formula; space group; case; functional; result; expt.
MgZn3O4; P3m1, no. 156; (11-20) face, 4.9 Å film; HSE06@PBE; calculated VBM–CBM gap 3.65 eV; Mg0.25Zn0.75O (alloy, wurtzite, P63mc): band gap = 3.8 eV (film, 300 K, optical absorption)
Fe5Co2; Fmmm, no. 69; platinum dopant on a cobalt site (Pt(Co)), under +1.2% of biaxial strain in the (001) plane ({110} on the underlying cubic axes), 12.5% Pt; DFT (PBE); "length of lattice vector a 2.871 Å; b-axis lattice constant 4.078 Å; c-axis lattice parameter 28.18 Å; average distance from the dopant site to its 8 nearest neighbors 2.525 Å; relative change in volume per atom 0.973 %"; -